Calculated properties

formula & space group & system & functional & remark & result & expt. \\
\hline
S$_2$Zr & - & sheet & DFT (PBEsol) & - & calculated minimum direct band gap 1.618 eV & - \\
Sb6AlP4As3 & R3m & - & DFT (PBEsol) & - & mass per unit volume 4.355 g/cm^3; average nearest-neighbor distance ⟨d$_{NN}$⟩ 2.576 Å; a-axis length 3.798 Å; unit-cell edge length c 101.3 Å; mean distance between the antimony site and the 4 closest atoms 2.876 Å & - \\
Hf$_2$KO$_6$Sc & Amm2, #38 & - & MACE-MPA-0 (machine-learned potential) & - & cell volume per atom 14.1 A^3/atom & - \\
TaMoC2 & P4/mmm & +1% uniaxial strain along [110] & DFT (PBE) & - & cell volume per atom 10.9 A^3/atom & - \\
CdMn$_3$Te$_4$ & P$\bar{3}$m1, #164 & at 3 GPa & DFT (PBE) & doubtful & DOS near E$_F$ (about ±0.2 eV) 0.288 states/eV per atom; spin polarization around the Fermi energy 10.78 % & - \\
Si3GeSn2 & Imm2 & +0.8% uniaxial strain along [001] & SCAN & - & DOS near E$_F$ (about ±0.2 eV) 0.049 states/eV per atom; E$_{strained}$ − E$_{unstrained}$ 0.549 meV/atom; uniaxial stress (+ tensile, − compressive) 0.711 GPa & - \\
As$_2$PbSn & R3m, #160 & - & PET-OMAD-S+D3(BJ) (machine-learned potential) & - & softest optical mode frequency at q = 0 (negative if unstable) 23.79 cm-1 & - \\
CoNi$_3$Si$_4$ & R3, #146 & - & r2SCAN meta-GGA & - & DOS near E$_F$ (about ±0.2 eV) 0.236 states/eV per atom & - \\
H$_2$KLiTe$_2$ & Pm, #6 & - & MACE-MPA-0 (machine-learned potential) & without LO-TO splitting & top zone-centre optical mode 2074 cm-1 & - \\
La$_2$LuO$_6$Y & Pm, #6 & - & PET-OMat-S (machine-learned potential) & - & cell volume per atom 14.9 A^3/atom & - \\
HfP2S6 & Fdd2 & - & HSE06 hybrid DFT & - & calculated minimum direct band gap 3.380 eV & - \\
SrSe & Fm-3m & on the lattice of CaSe & r2SCAN meta-GGA & - & calculated VBM–CBM gap 2.23 eV & unstrained SrSe (NaCl type, Fm-3m): band gap = 3.81 eV (single crystal, 2 K, indirect, X conduction band to Γ valence band) \\
AlBN$_2$ & P$\bar{6}$m2, #187 & at 0.5 GPa & PBE+D3(BJ) & - & conduction-band effective mass 0.72 mₑ & - \\
CoNi$_4$Si$_{10}$ & I4/m, #87 & at 10 GPa & SCAN & - & DOS near E$_F$ (about ±0.4 eV) 0.175 states/eV per atom & - \\
VSe2 & P-3m1 & - & r²SCAN+rVV10 & not the ground state; doubtful & magnetic moment per atom 0.33 μB/atom & - \\
BiFe$_2$LaO$_6$ & R3, #146 & +1% biaxial strain in the (0001) plane & DFT (PBE) & - & magnetic moment per atom 0.00 μB/atom & - \\
HfN & P6$_3$/mmc, #194 & +0.8% uniaxial strain along [0001] & DFT (PBE) & without LO-TO splitting & top zone-centre optical mode 628 cm-1 & - \\
TaNbN2 & P3m1 & - & DFT-LDA & - & formation energy -1.31 eV per atom & - \\
Al$_4$CN$_3$Zr$_8$ & P$\bar{3}$m1, #164 & - & PET-OMat-S (machine-learned potential) & without LO-TO splitting & top zone-centre optical mode 580 cm-1 & - \\
AuLiS$_2$ & P$\bar{1}$, #2 & P-1 order with 46% unlike pairs & DFT (PBE) & - & mass per unit volume 4.947 g/cm^3; average nearest-neighbor distance ⟨d$_{NN}$⟩ 2.353 Å; a-axis length 6.773 Å; unit-cell parameter b 7.662 Å; unit-cell edge length c 7.842 Å & - \\
C$_3$Hf$_2$NZr$_2$ & R3m, #160 & +1.5% uniaxial strain along [0001], other dimensions held & DFT (PBE) & - & DOS near E$_F$ (about ±0.2 eV) 0.162 states/eV per atom; E$_{strained}$ − E$_{unstrained}$ 3.931 meV/atom; uniaxial stress (+ tensile, − compressive) 6.732 GPa & - \\
GaIn$_2$S$_3$ & Immm, #71 & - & r2SCAN meta-GGA & - & formation energy -0.50 eV per atom & - \\
AsGa$_7$N$_6$ & R3m, #160 & - & PET-OMAD-S (machine-learned potential) & - & elastic constant C$_{44}$ 48.35 GPa; Voigt-Reuss-Hill Poisson ratio ν$_{VRH}$ 0.324; longitudinal wave speed c$_L$ in a polycrystal 6.091 km s⁻¹; polycrystalline shear wave velocity 3.111 km s⁻¹; Debye temperature derived from elastic moduli 445.7 K & - \\
wurtzite CdS & P63mc & +6.75% shear strain between [11-20] and [0001] & DFT (PBE) & without LO-TO splitting & top zone-centre optical mode 280 cm-1 & CdS (F-43m): highest zone-centre phonon = 246 cm⁻¹ (film, 4.1 nm, 100 K, in situ resonant Raman) \\